Formula	Symmetry	System	experiment	Theory	Remark	Result
ordered CdSe0.25Te0.75	R3m, No. 160	ε_biax = +3% in the (10-10) plane	-	PBEsol	-	volume 33.6 Å³/atom
Ti2NbN3	C2/m	+3.6% shear strain between [010] and [100]	-	LDA	-	mean distance to the nearest neighbour 2.084 Å; shortest distance from N to its first shell of neighbours 2.052 Å; longest distance from N to its first shell of neighbours 2.171 Å
ordered Hf0.25Zr0.75O2	P1, No. 1	-	-	PBEsol	-	energy of formation -3.60 eV/atom
L10 iron palladium	-	-	ordered moment 3.01 μB (for Fe, extrapolated from room temperature to 0 K, by neutron diffraction)	SCAN	-	density of states within about 0.2 eV of the Fermi level 0.603 states/eV per atom; mean Fermi velocity 5.401 10⁵ m/s; spin polarisation near the Fermi level -58.08 %; largest spin moment on one atom 3.217 μB
ordered Ge0.3Si0.7	Cm, No. 8	-2.4% [010] uniaxial strain	-	GFN1-xTB (tight binding)	-	volume 22.4 Å³/atom
TiTaCN	P3m1, No. 156	-	-	TPSS	-	computed band gap 0.00 eV
ordered Ge0.25Si0.75O2	C2, No. 5	ε_biax = -0.8% in the (100) plane	-	HSE06@PBE	-	computed band gap 6.75 eV
NbW2MoS8	P-6m2, No. 187	-	-	MS2	doubtful	density of states within about 0.4 eV of the Fermi level 0.183 states/eV per atom